When Hf3CoPd2Ge3(010) surface in Amm2 (11.8 Å thick film) is calculated with r²SCAN, the theoretical bandgap is 0.0 eV. We ran RPBE on ordered LiTa0.5Nb0.5O3 in R-3 and found that its theoretical bandgap is 2.8 eV. Measurements on GaTe (P63/mmc) find a smallest direct gap of 1.45 eV (film, optical transmission). When a sheet of hexagonal gallium telluride (2L) is calculated with LDA, the theoretical bandgap is 0.8 eV. We ran PBEsol on TiTaC(11-20) surface in R3m (6.2 Å thick film) and found that its theoretical bandgap is 0.0 eV. We ran HSE06 on Mg2AlIn3S8 in R-3m and found that its theoretical bandgap is 2.6 eV. When ordered Sc0.625Al0.375N in Cmm2 is calculated with B3LYP, the theoretical bandgap is 2.2 eV. We ran HSE06@PBE on a sheet of CaCdBr4 in P2/m (3L) and found that its theoretical bandgap is 4.3 eV. We ran HSEsol on the (11-20) surface of SnSi5 in P3m1 (4.0 Å film, hydrogen-capped) and found that its theoretical bandgap is 2.7 eV. When a (001) film of CsCl (cesium chloride) (≈14 Å thick, Cs → Tl substitution at the outermost Cs sites) is calculated with optB88-vdW (remark: doubtful), the theoretical bandgap is 1.8 eV. When ordered CdSe0.5Te0.5(11-20) surface in P3m1 (4.5 Å thick film) is calculated with PBE0@PBE, the theoretical bandgap is 3.6 eV. In experiments on InP (F-43m), the band gap is 1.35 eV (cubic (-43m)). When zinc-blende indium phosphide is calculated with revTPSS, the theoretical bandgap is 0.6 eV. We ran PBE+D3(BJ) on the (11-20) surface of LuCuS2 in P3m1 (7.6 Å film) and found that its theoretical bandgap is 1.7 eV. We ran HSE06 on a sheet of ZrSnS2Se2 in Pm (3L) (remark: doubtful: so small a gap may close between the k-points) and found that its theoretical bandgap is 0.0 eV. Measurements on MgZnO2 (alloy, P63mc) find a band gap of 4.5 eV (film). We ran HSEsol on MgZnO2 in P3m1 and found that its theoretical bandgap is 3.4 eV. We ran PBE+D3 on ordered In0.5Al0.25Ga0.25P0.5As0.5 in C2 and found that its theoretical bandgap is 0.9 eV. Measurements on NbS2 (P63/mmc) find a band gap of 0 eV (a metal, no gap). We ran PBE+D2 on NbS2 (niobium disulfide) in P-3m1 and found that its theoretical bandgap is 0.0 eV. When Li3Ga2AlS3O3 in P1 is calculated with PBE0@PBE, the theoretical bandgap is 4.2 eV. When Co3Fe(111) surface in Pm-3m (4.0 Å thick film) is calculated with PBEsol, the theoretical bandgap is 0.0 eV. When CuAl4(001) surface in C2/m (5.9 Å thick film) is calculated with r²SCAN, the theoretical bandgap is 0.0 eV. When In2NAs(11-20) surface in P3m1 (5.8 Å thick film) is calculated with PBE+D3(BJ), the theoretical bandgap is 0.4 eV. When a (110) film of CdTe (cadmium telluride) (film thickness ~9 Å) is calculated with PBE, the theoretical bandgap is 1.4 eV. As measured, SnSSe (alloy, P-3m1) has a band gap of 1.59 eV (nanostructure, diffuse reflectance). We ran PBE0@PBE on SnSSe in C2/m and found that its theoretical bandgap is 2.3 eV. When ordered In0.8Ga0.2P0.2As0.8 in I-4m2 is calculated with HSE06, the theoretical bandgap is 0.7 eV. We ran HSE06@PBE on ordered BeTe0.5Se0.5 in Cm and found that its theoretical bandgap is 2.7 eV. When GeSi2N4 in P21/m is calculated with HSE06@PBE, the theoretical bandgap is 5.2 eV. When Ru2PtNi(010) surface in Cm (8.0 Å thick film) is calculated with LDA, the theoretical bandgap is 0.0 eV. We ran PBEsol+D3 on Ga5AlP5N in Cm and found that its theoretical bandgap is 0.2 eV. When BaSr2Ti3O9 in P-3m1 is calculated with HSE06, the theoretical bandgap is 3.3 eV. We ran GW (G0W0 from PBE) on InGa2Al3N6 in P31m and found that its theoretical bandgap is 3.4 eV. We ran GLLB-SC on ordered CdTe0.25S0.75 in P-43m and found that its theoretical bandgap is 1.7 eV. When the (001) surface of HfVO4 in P21 (9.9 Å film) is calculated with vdW-DF-cx (remark: doubtful: the gap is so narrow that the bands may be crossed or inverted), the theoretical bandgap is 0.0 eV. When the (11-20) surface of CuFeOSe in P3m1 (7.0 Å film) is calculated with r²SCAN (remark: not the ground state), the theoretical bandgap is 0.0 eV.